Calculations on the I_S defect in 1T-HfS2 (biaxial ε∥ = +1.6% on (0001), doping level 1/18) with PBE+D3(BJ) yield a theoretical widest band gap in the vicinity of the Fermi level of 1.145 eV and a theoretical ε(lowest unoccupied) − ε(highest occupied) of 0.000 eV. Experimentally, undoped HfS2 (1T octahedral layered, P-3m1) has a band gap of 1.96 eV. With HSE06, we obtain for a neutral Sc-on-In antisite (site 1 of 2) in YSc2In2N5 in R3m (30-atom cell) a theoretical widest band gap in the vicinity of the Fermi level of 1.863 eV and a theoretical ε(lowest unoccupied) − ε(highest occupied) of 1.863 eV.